crystal & space group & system & functional & remark & result & expt. \\
\hline
Pb$_2$ZrTiO$_6$ & I4mm, #107 & - & LAK & - & formation enthalpy -2.74 eV/atom & - \\
AlIn$_3$O$_6$ & R3, #146 & -3% (10$\bar{1}$0) biaxial strain & PET-OMAD-S (machine-learned potential) & - & E(ε) − E(0) 18.11 meV per atom; half-trace of the in-plane stress tensor (compression negative) -8.487 GPa & - \\
Nb$_2$TiVO$_8$ & Cm, #8 & - & DFT (LDA) & - & D(E) averaged from about 0.4 eV below to about 0.4 eV above E$_F$ 0.433 states/eV per atom; spin polarization ratio near the Fermi energy 54.17 %; maximum local spin moment 1.544 μB & - \\
LaIn$_2$Sn & P4/mmm, #123 & lattice parameters set to LaSnPb$_2$ values & PET-MAD-S 1.6 (machine-learned potential) & - & single-crystal elastic constant C44 17.34 GPa; Poisson's ratio (Hill) 0.264; v$_L$ (polycrystal) 2.844 km/s; transverse sound velocity v$_t$ of the polycrystalline aggregate 1.611 km/s; Θ$_D$ (elastic) 173.1 K & - \\
Ba$_3$In$_2$O$_6$ & I4/mmm, #139 & - & DFT-PBEsol & doubtful & c lattice constant 21.62 Å; minimum distance from Ba to its nearest neighbors 2.566 Å & a = 4.187, c = 21.704 Å (diffraction) \\
YScAlN$_3$ & P3m1, #156 & [1$\bar{1}$00] axis strained uniaxially by +2.4% & DFT (LDA) & - & mean lateral strain ε$_{lat}$ -0.577 % & - \\
CdZnSSe & Pmm2, #25 & under an applied pressure of 1.5 GPa & Stillinger-Weber (force field) & - & average volume per atom 23.3 Å3/atom & - \\
V4SiSb2 & I4/mcm & - & DFT-PBE & - & magnetic moment 0.00 μB per atom & - \\